Calculated properties

| Crystal | Symmetry | Case | Method | Result | observed |
|---|---|---|---|---|---|
| TaWMo | Fmm2 | (010) surface plane, t_film = 9.2 Å | GGA-PBE | surface energy σ 2.78 J m-2 | - |
| Mg3ZnSSeTe2 | Pm | - | PBE0@PBE | calculated band gap 2.88 eV | - |
| hcp Re | P63/mmc | - | GGA-PBEsol | DOS within ~0.2 eV of EF 0.807 states/eV per atom | - |
| fluorite CdF2 | Fm-3m | Sb substituting for Cd, 1 in 8 | GGA-PBE | unit-cell edge length a 5.543 Å; average bond length at the dopant site (8 nearest neighbors) 2.334 Å; relative change in volume per atom 3.514 % | - |
| InGa2B2P5 | I-4m2 | - | GGA-PBEsol | bulk modulus K 103 GPa | - |
| In2GaSb3 | Imm2 | (100) surface, 9.0 Å film | HSE | E_vac − E_CBM 3.62 eV | - |
| Cd2Zn2SiGeS8 | C2/m | - | PBEsol+D3 | average volume per atom 19.1 Å^3/atom | - |
| SnGe7 | Pmm2 | Bi on the Sn site, 1 in every 4 substituted | LDA | unit-cell edge length a 4.072 Å; unit-cell edge length b 13.29 Å; unit-cell parameter c 7.072 Å; average bond length at the dopant site (4 nearest neighbors) 2.694 Å; relative change in volume per atom 1.239 % | - |
| anti-NiAs-type niobium mononitride | - | - | GGA-PBE | average volume per atom 10.7 Å^3/atom | volume = 10.55 Å³/atom (diffraction) |
| TiPtSi2 | Pmn21 | (100) surface plane, t_film = 6.0 Å | GGA-PBEsol | work function 4.61 eV | - |
| SrPtSi | P213 | - | WC | DOS within ~0.4 eV of EF 0.245 states/eV per atom | - |
| HZO | Pmn21 | neutral Zr antisite on the Hf site, 24-atom simulation cell | r²SCAN | calculated largest energy gap near the Fermi level 4.216 eV; calculated HOMO-LUMO energy gap ΔEHL 4.216 eV | - |
| Ba4Ti2PtO10 | Cmce | neutral missing Ti atom, 34-atom simulation cell | GGA-PBEsol | total magnetic moment per cell 4 μ_B; largest local spin magnetic moment μ_spin 0.619 μ_B | - |
| Ta2NbN3 | P-6 | - | LDA | DOS within ~0.4 eV of EF 0.119 states/eV per atom | - |
| Mg4Se3Te | Cm | - | SevenNet-l3i5+D3(BJ) (machine-learned potential) | lowest Γ-point phonon frequency excluding acoustic modes (imaginary reported as negative) 45.56 1/cm | - |
| HfGe2SiO8 | Cmmm | neutral Ge vacancy, 24-atom cell | GGA-PBEsol | mean radial shift ⟨Δr⟩ of the defect's first neighbours (negative if inward) 0.152 Å; largest host-atom relaxation distance 0.764 Å | - |
| alpha-lithium aluminum oxide | - | - | HSE | calculated band gap 7.97 eV | - |
| Hg7Se2Te5 | Cm | - | r²SCAN | calculated band gap 0.00 eV | - |
| wurtzite aluminum nitride | - | (10-10) surface plane, t_film = 13.5 Å | GGA-PBEsol | calculated band gap 2.70 eV | bulk AlN (hexagonal, P63mc): band gap = 5.9 eV (293 K) |
| Cd2YBiO4Br2 | Pm | - | MACE-MPA-0 (machine-learned potential) | Debye temperature from elastic wave velocities 194.5 K | - |
| In6As4SbP | Cm | - | GGA-PBE | formation energy referenced to the Imm2 phases of In3As2Sb and In3As2P 6.158 meV/atom | - |
| Sc2InAlN4 | C2/m | (010) surface plane, t_film = 4.8 Å | GGA-PBE | ⟨dNN⟩ 2.033 Å; film thickness measured between the outermost atomic centers 3.195 Å; shortest interatomic distance 1.875 Å | - |
| Sn3Ge5 | P3m1 | In on the Sn site (site 2 of 6), doped with 16.7% indium | GGA-PBE | unit-cell edge length a 4.296 Å; unit-cell parameter c 28.39 Å; average bond length at the dopant site (4 nearest neighbors) 2.670 Å; relative change in volume per atom -0.088 % | - |
| rocksalt hafnium mononitride | Fm-3m | C on the N site, 1 in every 16 substituted | RPBE | DOS within ~0.4 eV of EF 0.288 states/eV per atom | - |